Simulation summary

## CdSiP2 (space group I-42d), Gd substituting for Cd, 1 in 8
HSE12 results
remark: doubtful
total magnetization of the cell: 7.75 Bohr magnetons
largest local spin magnetic moment μ_spin: 7.200 Bohr magnetons

## Au4CaSc, (110) thin film, roughly 10 Å in thickness, outermost Au sites occupied by Ag
hybrid DFT (HSE06) results
calculated bandgap energy: 0.0 eV

## cubic HfMn2Nb (space group Fm-3m), (110) slab, slab thickness = 8.7 Å
hybrid DFT (HSE06) results
calculated bandgap energy: 0.0 eV

## hexagonal CN4Ta3V2 (space group P-6m2), C_N^{0} (next to 6 Ta), 40-atom host supercell
optB88-vdW results
N(E) within ~0.4 eV of E_F: 0.458 states/eV per atom

## triclinic Al3GaLa4O12 (space group P-1)
DFT-PBEsol results
remark: doubtful: the cell and its end members may not have kept one structure
ΔH_mix relative to LaGaO3 (Pnma) and LaAlO3 (Pnma): 4.616 meV atom⁻¹

## tetragonal Mg4RhSc5 (space group P4/mmm), (101) slab, slab thickness = 9.6 Å
r²SCAN+rVV10 results
electron work function: 3.5 eV

## monoclinic Bi2In3SbTe9 (space group Cm), two-dimensional crystal, number of layers: 1
HISS+SOC results
calculated bandgap energy: 0.6 eV

## monoclinic AsAuSn (space group C2), (100) slab, slab thickness = 16.7 Å
LAK results
electron work function: 4.9 eV

## monoclinic As3GeInZn (space group Cm), (010) slab, slab thickness = 8.2 Å
r²SCAN+D3(BJ)-ATM results
surface formation energy: 0.7 J/m²

## AuCu3-type uranium trialuminide
DFT (r2SCAN) results
remark: not the ground state
magnetic moment: 0.7 Bohr magnetons per atom

## LiMnO2 (space group Fddd), Cd substituting for Li, 1 in 8
PBEsol+U+SOC results
total magnetization of the cell: 1 Bohr magnetons
largest local spin magnetic moment μ_spin: 4.570 Bohr magnetons
largest single-atom μ_orb (magnitude): 0.006 Bohr magnetons

## chalcopyrite ZnSiP2 (space group I-42d)
DFT (LDA) results
B_0: 98 GPa
measured: bulk modulus 97.5 GPa (powder)

## rhombohedral ordered Sn0.8Ge0.2Te (space group R-3m), (11-20) slab, slab thickness = 6.6 Å
mBEEF results
remark: doubtful: the cells may differ in a second way, such as a distortion that only some of them made, so their differences needn't come from the stated change
valence band maximum below the vacuum level: 4.7 eV

## orthorhombic AlGa2Ir6Zn3 (space group Cmmm)
DFT (r2SCAN) results
B_0: 241 GPa

## LaPbO2Cl (space group P21/m), (010) surface, 8.2 Å film
hybrid DFT (HSE06) results
electron affinity: 1.6 eV

## chalcopyrite lithium aluminum telluride
DFT (LDA) results
calculated E_g^dir: 2.279 eV

## cubic InNiPdZn (space group F-43m)
vdW-DF-cx results
calculated bandgap energy: 0.0 eV

## orthorhombic AlCrSe3 (space group Cmc21), two-dimensional crystal, number of layers: 1
r²SCAN+rVV10 results
remark: doubtful
calculated bandgap energy: 1.0 eV

## tetragonal Ga4Pd3Y (space group P4/mmm), Ag_Pd (8-fold site), doped with 8.33% silver
r²SCAN+SOC results
N(E) within ~0.4 eV of E_F: 0.445 states/eV per atom

## monoclinic CaF8Zn3 (space group Cm), V_F^{0} (site 4 of 8), 36-atom host supercell
DFT (r2SCAN) results
average outward movement of the atoms coordinating the defect site: 0.028 Å
maximum change in position of a host atom: 0.303 Å

## nickel dioxide, S_O in a sheet, 1 of 24 replaced
hybrid DFT (HSE06) results
calculated largest eigenvalue gap in the neighborhood of the Fermi level: 2.793 eV
calculated HOMO-LUMO gap: 2.793 eV

## tetragonal Ge3Nb4W (space group I4/mcm), (101) slab, slab thickness = 11.4 Å
r²SCAN+SOC results
electron work function: 4.1 eV

## Ag2In5 (space group I4/mmm)
HSE12 results
N(E) within ~0.4 eV of E_F: 0.336 states/eV per atom

## tetragonal As4Ca2CuPt3 (space group P-4m2), Cu_As^{0} (site 1 of 3), 30-atom host supercell
r²SCAN+SOC results
N(E) within ~0.4 eV of E_F: 0.388 states/eV per atom